compound  symmetry  case  functional  result  experiment
RbGe2AsBr2  P-6m2  -  DFT (r2SCAN)  shear modulus (Hill average) 14.93 GPa; Young's modulus (Hill average) 39.12 GPa; elastic constant C11 45.41 GPa; elastic constant C12 26.00 GPa; elastic constant C13 25.10 GPa; elastic constant C33 70.45 GPa  -
half-Heusler YPdBi  F-43m  -  BLYP  shear modulus (Hill average) 31.39 GPa; Young's modulus (Hill average) 82.15 GPa; elastic constant C11 107.9 GPa; elastic constant C12 53.34 GPa; elastic constant C44 34.46 GPa; Poisson's ratio (Hill average) 0.309  -
CdHgSSe  P3m1  -  Stillinger-Weber (force field)  shear modulus (Hill average) 27.85 GPa; Young's modulus (Hill average) 72.24 GPa; elastic constant C11 99.75 GPa; elastic constant C12 42.66 GPa; elastic constant C13 36.98 GPa; elastic constant C33 101.1 GPa  -
ZnN₂H₄Se  P2₁, no. 4  -  PET-OMAD-S (machine-learned potential)  shear modulus (Hill average) 15.95 GPa; Young's modulus (Hill average) 40.22 GPa; Poisson's ratio (Hill average) 0.261; longitudinal speed of sound in a polycrystal 3.829 km/s; transverse speed of sound in a polycrystal 2.179 km/s; elastic Debye temperature 325.2 K  -
FeSi-type RuGe  -  -  PET-MAD-S 1.6 (machine-learned potential)  shear modulus (Hill average) 66.48 GPa; Young's modulus (Hill average) 173.9 GPa; elastic constant C11 205.8 GPa; elastic constant C12 123.5 GPa; elastic constant C44 91.69 GPa; Poisson's ratio (Hill average) 0.308  -
La3AlO6  Pm  -  SevenNet-l3i5 (machine-learned potential)  shear modulus (Hill average) 48.37 GPa; Young's modulus (Hill average) 128.5 GPa; Poisson's ratio (Hill average) 0.329; longitudinal speed of sound in a polycrystal 5.610 km/s; transverse speed of sound in a polycrystal 2.833 km/s; elastic Debye temperature 384.6 K  -
alpha-strontium disilicide  -  -  DFT-PBEsol  shear modulus (Hill average) 31.88 GPa; Young's modulus (Hill average) 81.87 GPa; energy relative to the P4332 structure 0.00 meV/atom; Poisson's ratio (Hill average) 0.284; longitudinal speed of sound in a polycrystal 5.504 km/s; transverse speed of sound in a polycrystal 3.022 km/s  -
stannic sulfide  Fd3̄m, no. 227  -  PBE+D3  shear modulus (Hill average) 27.26 GPa; Young's modulus (Hill average) 67.00 GPa; elastic constant C11 65.92 GPa; elastic constant C12 28.88 GPa; elastic constant C44 35.31 GPa  -
HfTi5C3N3  Pm  -  PET-OMat-S (machine-learned potential)  shear modulus (Hill average) 171.9 GPa; Young's modulus (Hill average) 420.1 GPa  -
platinum diarsenide  C2/c, no. 15  -  PET-OMat-S (machine-learned potential)  shear modulus (Hill average) 41.08 GPa; Young's modulus (Hill average) 106.1 GPa; Poisson's ratio (Hill average) 0.291; longitudinal speed of sound in a polycrystal 3.885 km/s; transverse speed of sound in a polycrystal 2.107 km/s; elastic Debye temperature 255.2 K  PtAs2 (Pa-3): Debye temperature 325 K (approximate)
ZrTaSi2  Pmmm  -  MACE-MPA-0 (machine-learned potential)  shear modulus (Hill average) 54.61 GPa; Young's modulus (Hill average) 145.2 GPa; Poisson's ratio (Hill average) 0.330; longitudinal speed of sound in a polycrystal 5.154 km/s; transverse speed of sound in a polycrystal 2.597 km/s; elastic Debye temperature 338.3 K  -
In₂AlAs₃  P3m1, no. 156  -  DFT (r2SCAN)  shear modulus (Hill average) 33.21 GPa; Young's modulus (Hill average) 84.76 GPa; elastic constant C11 113.2 GPa; elastic constant C12 40.59 GPa; elastic constant C13 33.98 GPa  -
Ti₂InCN₂  Cm, no. 8  -  PET-OMat-S (machine-learned potential)  shear modulus (Hill average) 95.42 GPa; Young's modulus (Hill average) 246.6 GPa  -
ordered Zn₀.₅Cd₀.₅O  P4/mmm, no. 123  -  PET-OMat-S (machine-learned potential)  shear modulus (Hill average) 47.76 GPa; Young's modulus (Hill average) 128.4 GPa; elastic constant C11 204.1 GPa; elastic constant C12 93.13 GPa; elastic constant C13 111.7 GPa; elastic constant C33 193.8 GPa  -
ordered Sn₁.₅Ge₁.₅N₄  R3, no. 146  -  PET-MAD-S 1.6 (machine-learned potential)  shear modulus (Hill average) 67.32 GPa; Young's modulus (Hill average) 175.6 GPa; elastic constant C11 250.4 GPa; elastic constant C12 93.06 GPa; elastic constant C13 88.63 GPa; elastic constant C33 311.8 GPa  -
zinc-blende gallium monophosphide  -  external pressure of 4 GPa  DFT-PBEsol  shear modulus (Hill average) 54.81 GPa; Young's modulus (Hill average) 139.5 GPa; elastic constant C11 151.9 GPa; elastic constant C12 77.13 GPa; elastic constant C44 70.85 GPa  GaP (F-43m) at ambient pressure: shear modulus 55.3 GPa (isotropic average of measured elastic constants), Young's modulus 142 GPa, C12 62.53 GPa (single crystal, 300 K); GaP (cubic, F-43m) at ambient pressure: C44 70.3 GPa; GaP (zincblende, F-43m): C11 141.2 GPa (single crystal, 300 K, n-type, 1-8e16 cm-3)
VZrCN  R3m, no. 160  -  PET-OMAD-S (machine-learned potential)  shear modulus (Hill average) 155.7 GPa; Young's modulus (Hill average) 387.6 GPa; elastic constant C11 446.6 GPa; elastic constant C12 149.2 GPa; elastic constant C13 163.3 GPa; elastic constant C33 433.7 GPa  -
NiRh₂  I4/mmm, no. 139  -  MACE-MPA-0 (machine-learned potential)  shear modulus (Hill average) 111.6 GPa; Young's modulus (Hill average) 290.2 GPa; elastic constant C11 419.8 GPa; elastic constant C12 125.1 GPa; elastic constant C13 193.2 GPa; elastic constant C33 316.5 GPa  -
LuScTa2O8  P2  -  SevenNet-l3i5 (machine-learned potential)  shear modulus (Hill average) 63.62 GPa; Young's modulus (Hill average) 168.5 GPa; Poisson's ratio (Hill average) 0.324; longitudinal speed of sound in a polycrystal 5.544 km/s; transverse speed of sound in a polycrystal 2.827 km/s; elastic Debye temperature 408.1 K  -
ordered Cd₀.₅Hg₀.₅S₀.₂₅Te₀.₇₅  Pm, no. 6  -  PET-OMAD-S+D3(BJ) (machine-learned potential)  shear modulus (Hill average) 11.80 GPa; Young's modulus (Hill average) 32.76 GPa; Poisson's ratio (Hill average) 0.388; longitudinal speed of sound in a polycrystal 3.027 km/s; transverse speed of sound in a polycrystal 1.296 km/s; elastic Debye temperature 139.2 K  -
ordered Cd₀.₇₅Hg₀.₂₅S₀.₂₅Te₀.₇₅  Imm2, no. 44  -  Stillinger-Weber (force field)  shear modulus (Hill average) 21.27 GPa; Young's modulus (Hill average) 55.39 GPa; highest zone-centre vibration of the computed cell 330.5 cm⁻¹; energy relative to the R3m order 0.133 meV/atom; Poisson's ratio (Hill average) 0.302; longitudinal speed of sound in a polycrystal 3.455 km/s  -
L12 PtNi₃  Pm3̄m, no. 221  keeping the MnNi₃ lattice  PET-OMat-S (machine-learned potential)  shear modulus (Hill average) 115.6 GPa; Young's modulus (Hill average) 305.5 GPa; elastic constant C11 379.4 GPa; elastic constant C12 237.3 GPa; elastic constant C44 160.3 GPa  -
Al6As5Sb  Cm  -  PET-OMat-S (machine-learned potential)  shear modulus (Hill average) 37.62 GPa; Young's modulus (Hill average) 94.54 GPa; Poisson's ratio (Hill average) 0.256; Vickers hardness (empirical estimate) 5.681 GPa; longitudinal speed of sound in a polycrystal 5.566 km/s; transverse speed of sound in a polycrystal 3.186 km/s  -
YScAlN₃  Cmmm, no. 65  -  PET-OMat-S (machine-learned potential)  shear modulus (Hill average) 123.5 GPa; Young's modulus (Hill average) 294.6 GPa  -